Relaxed structures from a DFT study of interstitial Ta in Bi2Se3 (R-3m)

They can include metastable forms and reference structures, such as a clean host or a free molecule. Learned potentials proposed many of the starting structures, and made any amorphous part.

A periodic cell (Bi20Se30Ta, charge +1), relaxed in DD-RSH-CAM:
51
Lattice="-10.3616 3.5894 0 -4.1447 -4.7858 -9.76 -6.217 -5.9823 9.76" pbc="T T T"
Bi -12.453 -2.406 -7.829
Bi -8.375 -2.309 -7.847
Se -6.007 -3.471 -6.388
Se -14.467 -3.609 -6.293
Se -10.35 -3.538 -6.285
Se -12.529 0.185 -6.247
Ta -4.124 -2.391 -4.872
Se -16.567 -4.759 -3.499
Se -12.422 -4.763 -3.488
Se -8.293 -4.768 -3.477
Se -6.095 -1.4 -3.527
Se -10.29 -1.272 -3.48
Se -14.407 -1 -3.515
Bi -18.662 -5.998 -2.028
Bi -10.384 -5.988 -1.989
Bi -14.535 -5.933 -1.993
Bi -6.265 -5.919 -1.992
Bi -12.322 -2.393 -1.956
Bi -8.255 -2.438 -1.855
Bi -10.265 1.107 -1.914
Bi -4.202 -2.396 -1.57
Se -12.439 -7.202 -0.089
Se -8.171 -7.079 -0.13
Se -10.375 -3.576 -0.071
Se -16.534 -7.24 -0.021
Se -8.331 0.061 0.008
Se -6.321 -3.677 0.126
Se -14.476 -3.6 0.056
Se -12.415 0.015 0.075
Se -4.151 0.045 0.092
Bi -10.299 -8.375 1.559
Bi -16.607 -4.752 1.851
Bi -12.549 -4.788 1.95
Bi -1.985 -1.246 1.918
Bi -8.236 -4.842 1.99
Bi -14.48 -1.199 1.977
Bi -10.328 -1.244 1.985
Bi -6.202 -1.185 2.038
Se -10.459 -6.195 3.494
Se -6.202 -6.002 3.465
Se -14.567 -5.902 3.484
Se -12.443 -2.423 3.479
Se -8.299 -2.416 3.505
Se -4.11 -2.354 3.471
Se -8.475 -7.281 6.341
Se -14.507 -3.629 6.282
Se -10.403 -3.571 6.286
Se -6.25 -3.635 6.284
Bi -12.414 -4.775 7.82
Bi -8.377 -4.732 7.834
Se -16.573 -2.438 9.673

A periodic cell (Bi20Se30Ta, charge +1, net moment 2 μB), relaxed in DD-RSH-CAM:
51
Lattice="-10.3616 3.5894 0 -4.1447 -4.7858 -9.76 -6.217 -5.9823 9.76" pbc="T T T"
Bi -12.466 -2.422 -7.863
Bi -8.362 -2.313 -7.868
Se -6.043 -3.479 -6.4
Se -14.452 -3.609 -6.279
Se -10.357 -3.532 -6.312
Se -12.523 0.124 -6.288
Ta -4.134 -2.392 -4.883
Se -16.602 -4.751 -3.504
Se -12.411 -4.754 -3.49
Se -8.289 -4.756 -3.487
Se -10.302 -1.266 -3.464
Se -6.11 -1.325 -3.486
Se -14.446 -1.029 -3.445
Bi -18.68 -5.99 -2.016
Bi -10.394 -5.992 -1.988
Bi -14.536 -5.928 -2.007
Bi -6.282 -5.943 -1.994
Bi -8.272 -2.453 -1.86
Bi -12.336 -2.384 -1.936
Bi -10.283 1.114 -1.895
Bi -4.157 -2.396 -1.573
Se -12.459 -7.177 -0.104
Se -8.191 -7.114 -0.121
Se -10.366 -3.567 -0.07
Se -10.374 3.534 -0.083
Se -16.525 -7.225 -0.038
Se -8.338 0.043 0.03
Se -14.488 -3.611 0.059
Se -6.303 -3.648 0.114
Se -12.398 -0.006 0.096
Se -4.126 0.053 0.079
Bi -10.345 -8.377 1.564
Bi -12.532 -4.795 1.93
Bi -16.588 -4.731 1.854
Bi -8.217 -4.824 1.988
Bi -14.472 -1.192 1.979
Bi -10.325 -1.25 2
Bi -6.182 -1.192 2.016
Bi -1.99 -1.249 1.953
Se -10.408 -6.152 3.432
Se -6.209 -6.015 3.481
Se -14.555 -5.913 3.463
Se -12.453 -2.426 3.48
Se -8.262 -2.429 3.502
Se -4.121 -2.365 3.483
Se -14.503 -3.644 6.305
Se -10.412 -3.571 6.272
Se -6.233 -3.62 6.269
Se -8.455 -7.288 6.387
Bi -8.364 -4.733 7.797
Bi -12.399 -4.757 7.852
